First-principles data

C1 N1 Ti2 (space group R-3m), +4.5% [1-100] uniaxial strain, lateral dimensions fixed by PBEsol -> DOS within ~0.2 eV of EF 0.354 states/eV per atom, ⟨vF⟩ 5.652 10⁵ m/s
Ti3NiSi4 (space group Pm), +1% uniaxial strain along [010] by MACE-MPA-0 (machine-learned potential) -> average volume per atom 14.0 Å^3/atom
Cd1 S1 Se4 Zn4 (space group R3m), uniaxial [0001] strain of -1.5% by PBE -> average lateral strain 0.404 %
NaCl-type scandium monosulfide by PET-OMat-S (machine-learned potential) -> longitudinal sound velocity vl (polycrystalline) 6.471 km s⁻¹, aggregate shear-wave velocity VS 3.329 km s⁻¹, elastic Debye temperature θD 425.1 K
B2 Mg1 O6 Ti1 (space group R-3) by PBEsol (remark: doubtful) -> electron band mass 4.00 mₑ
1T-tantalum(IV) sulfide by PBE+D3(BJ) -> minimum optical phonon frequency ω_min at the Γ point (imaginary modes negative) 226.5 cm⁻¹
H3 Mg1 Zr1 (space group Cmcm) by SCAN (remark: doubtful: it includes the strain energy of another functional's geometry) -> formation energy from the elements -0.29 eV per atom
defect chalcopyrite zinc indium selenide, (001) in-plane biaxial strain of +1% by PBEsol -> average volume per atom 27.3 Å^3/atom; vs experiment: unstrained ZnIn2Se4 (I-4): volume = 26.60 Å³/atom (diffraction)
AlB2N3 (space group Cmc21), at 8 GPa by PBE (remark: doubtful) -> hole effective mass (harmonic mean over directions) 1.206 mₑ
Cd1 S2 Se2 Zn3 (space group P3m1), 4 GPa by PET-OMAD-S (machine-learned potential) -> average volume per atom 20.9 Å^3/atom
Ir5 La1 (space group P6/mmm) by MACE-MPA-0 (machine-learned potential) -> formation energy from the elements -0.28 eV per atom
Ga1 In1 S3 (space group P63/mmc) by r2SCAN -> theoretical energy gap 0.34 eV; vs experiment: Ga1 In1 S3 (P61): band gap = 2.73 eV (imaging spectroscopic ellipsometry)